1. Y2Ni2Sn (Immm): LDA+U computed band gap 0.0 eV
2. y-Y2Si2O7: DD-RSH-CAM computed band gap 9.1 eV
3. GaN, biaxially strained by +2% in the (10-10) plane: DFT-HSE06 computed band gap 2.9 eV [experimental value: unstrained GaN (wurtzite, P63mc): band gap 3.4 eV (optical)]
4. YAgGe (No. 186): HSEsol computed band gap 0.0 eV
5. CdLa2SiO6 (No. 148): DFT-HSE06 computed band gap 5.5 eV
6. SnPtS2Se2 (No. 12), under uniaxial strain of -0.8% in the [001] direction: r2SCAN+rVV10 computed band gap 0.5 eV
7. Al3P2As (P63mc): DFT-PBEsol computed band gap 1.5 eV
8. Y3ScC2Se2 (No. 156): rMS-RPBEl computed band gap 0.0 eV
9. KAsF4 (No. 5): HISS computed band gap 7.0 eV
10. AlB7N8 (No. 156), biaxially strained by +1% in the (0001) plane: RS-DDH computed band gap 5.2 eV
11. Y2PtCu (No. 225): DFT (LDA) computed band gap 0.0 eV
12. CaCu2SiP (No. 107): DFT (LDA) computed band gap 0.0 eV
13. Li5Cu (No. 123): optB88-vdW (remark: doubtful: it relaxed to a cell whose proportions differ from the given one's by over 8%) computed band gap 0.0 eV
14. Sb2AsP9 (No. 1): optB88-vdW computed band gap 0.0 eV
15. Fr2K2OBr2 (No. 139): DFT-HSE06 computed band gap 2.2 eV
16. TiHfC2 (R-3m): DFT-HSE06 computed band gap 0.0 eV
17. PbAg2Se2 (No. 139): HSE12s computed band gap 0.8 eV
18. NbPtAl2 (No. 123), under uniaxial strain of +0.75% in the [001] direction: DFT-HSE06 computed band gap 0.0 eV
19. Na2BiInS4 (No. 10): HSE12s computed band gap 1.9 eV
20. CdMgSSe (No. 156): DD-RSH-CAM computed band gap 3.5 eV
21. Hf3TaV2 (No. 99): HSEsol computed band gap 0.0 eV
22. SrGaAlTe4 (No. 125): DFT-HSE06 computed band gap 1.4 eV
23. Mg3HgTe4 (No. 160): DFT-HSE06 computed band gap 1.5 eV
24. TaRh2Ga (No. 123): optB88-vdW computed band gap 0.0 eV
25. MgIn2Se4 (No. 82): DD-r2SCANH computed band gap 2.8 eV
26. PtCu3 (Pm-3m), +3% uniaxial strain along [110], other dimensions held: DFT-r2SCAN computed band gap 0.0 eV [experimental value: unstrained PtCu3 (ordered L1_2, Pm-3m): band gap 0 eV (metallic, no gap)]
27. Sr2PbO4 (No. 64): DFT-HSE06 computed band gap 2.6 eV [experimental value: Sr2PbO4 (orthorhombic Pbam): band gap 1.75 eV (powder, 300 K, UV-Vis diffuse reflectance)]
28. LuMo5 (No. 123), under uniaxial strain of -0.5% in the [100] direction: HSE12+SOC computed band gap 0.0 eV
29. Pd2CuZn5 (No. 139): DFT-HSE06 computed band gap 0.0 eV
30. SrMnCuP2 (No. 119): DFT-HSE06 (remark: not the ground state) computed band gap 0.0 eV
31. ZnTe (No. 181): DD-RSH-CAM computed band gap 1.3 eV [experimental value: ZnTe (cubic, F-43m): band gap 2.2 eV (298 K)]
32. Pt2Si2SO5 (No. 8): DFT (LDA) computed band gap 0.6 eV